Calculated properties

Calculations on RbMnSbO4 (Pnma) with PBE+U yield a highest spin magnetic moment among all atomic sites of 4.560 Bohr magnetons.

Calculations on Al4SbPAs2 (#6) (-3% biaxial strain parallel to (001), zero out-of-plane strain) with PET-OMat-S (machine-learned potential) yield a lowest optical phonon frequency at Γ (imaginary shown as negative) of 42.56 cm^-1.

Calculations on NbTaAl4 (#74) with MACE-MPA-0 (machine-learned potential) yield a compression modulus of 152 GPa.

Calculations on Mo3FeN4 (P2/m) with LAK yield an average DOS within approximately ±0.2 eV of the Fermi level of 0.481 states/eV per atom, a spin polarisation of the electronic states near the Fermi level of -8.74 % and a highest spin magnetic moment among all atomic sites of 3.425 Bohr magnetons.

Calculations on Cd4Hg2SSe5 (P3m1) with GGA-PBE yield an atomic volume of 29 A^3/atom.

Calculations on TaVO5 (#63) with MACE-MPA-0 (machine-learned potential) yield an atomic volume of 17 A^3/atom. Measurements on TaVO5 (Pnma) find a volume of 16.19 Å³/atom (diffraction).

Calculations on Co (Im-3m) with r²SCAN yield an average DOS within approximately ±0.2 eV of the Fermi level of 0.950 states/eV per atom, a ⟨vF⟩ of 4.955 10⁵ m/s, a spin polarisation of the electronic states near the Fermi level of -71.77 % and a highest spin magnetic moment among all atomic sites of 1.982 Bohr magnetons. In experiments on Co (Im-3m), the ordered moment is 1.7 μB (film, for Co).

Calculations on Nb2Cd3Sb4 (#215) with r²SCAN yield an E_f of 0.2 eV per atom.

Calculations on Li6O2ClBr (#123) with GGA-PBEsol yield a C33 of 96.13 GPa, a C44 of 46.55 GPa, a Poisson's ratio νH in the Hill approximation of 0.204, an aggregate compressional wave velocity VP of 6.352 km/s, a polycrystalline transverse sound velocity of 3.874 km/s and a Debye temperature from elastic constants of 560.0 K.

Calculations on HfNb2VO8 (#65) (+0.8% uniaxial deformation along [001]) with GGA-PBEsol yield a calculated VBM–CBM gap of 0.0 eV.

With PET-OMat-S (machine-learned potential), we obtain for Co2Ni2SiGe3 (#6) an E_f of -0.3 eV per atom.

Calculations on Ir5Ni (#187) with GGA-PBEsol yield an average DOS within approximately ±0.2 eV of the Fermi level of 1.257 states/eV per atom.

With GGA-PBE, we obtain for HfZrCrN3 (#44) (remark: doubtful) an average DOS within approximately ±0.2 eV of the Fermi level of 0.426 states/eV per atom.

With HSE, we obtain for rocksalt aluminum nitride a calculated direct band gap of 7.332 eV. Experiment gives AlN (F-43m) a smallest direct gap of 5.93 eV (film, spectroscopic ellipsometry).

Calculations on La2ScAlO6 (#12) (under biaxial strain of -1.5% in the (100) plane) with LDA yield an atomic volume of 11 A^3/atom.

Calculations on h-boron nitride (#194) (+3% strain along the [11-20] axis, no transverse cell relaxation) with rev-vdW-DF2 yield a calculated VBM–CBM gap of 3.3 eV. In the lab, unstrained BN (h-BN, P63/mmc) shows a band gap of 5.9 eV (approximate).

With LDA, we obtain for nickel chloride (NiCl2) (#225) (under an applied pressure of 3 GPa) (remark: doubtful) an average DOS within approximately ±0.2 eV of the Fermi level of 0.725 states/eV per atom and a spin polarisation of the electronic states near the Fermi level of -92.93 %.

Calculations on SnSi7C8 (#156) with r2SCAN+SOC yield a hole effective mass (harmonic mean over directions) of 0.738 m_0.

With GGA-PBE, we obtain for rocksalt cadmium telluride an average DOS within approximately ±0.2 eV of the Fermi level of 0.440 states/eV per atom and a ⟨vF⟩ of 5.461 10⁵ m/s.

Calculations on hexagonal Ni2In (under an applied pressure of 4 GPa) with GGA-PBE yield an a-axis lattice constant of 4.274 Å, a lattice parameter c of 5.196 Å, a mass density of 9.383 g/cm³, a ⟨dNN⟩ of 2.511 Å, a shortest In nearest-neighbour distance of 2.467 Å and a longest center-to-vertex distance in the In coordination polyhedron of 2.788 Å. In experiments on Ni2In (NiAs type, P63/mmc) at ambient pressure, a = 4.2 Å.

With optB88-vdW, we obtain for hafnium oxide (HfO2) (#137) (+3% uniaxial deformation along [100]) a lowest optical phonon frequency at Γ (imaginary shown as negative) of -151.9 cm^-1.

Calculations on LaYNb2O8 (#5) (-0.5% uniaxial deformation along [010]) with r2SCAN+rVV10 yield an E_strain of 0.175 meV atom⁻¹ and a uniaxial stress (tension positive) of -0.862 GPa.

With GGA-PBE, we obtain for Y2Mn12P7 (#174) an a-axis lattice constant of 9.282 Å and a lattice parameter c of 3.599 Å.

Calculations on NaCl-type zinc sulfide with MACE-MPA-0 (machine-learned potential) yield a Hill shear modulus of 46.26 GPa, an isotropic Young's modulus in the Voigt–Reuss–Hill (VRH) scheme of 117.3 GPa, a C11 of 131.4 GPa, a C12 of 61.01 GPa, a C44 of 55.52 GPa and a Poisson's ratio νH in the Hill approximation of 0.269. As measured, ZnS (F-43m) has a Young's modulus of 87.6 GPa. As measured, ZnS (phase not stated) has a Poisson's ratio of 0.29 (CVD). As measured, ZnS (β, F-43m) has a shear modulus of 31.8 GPa (polycrystal).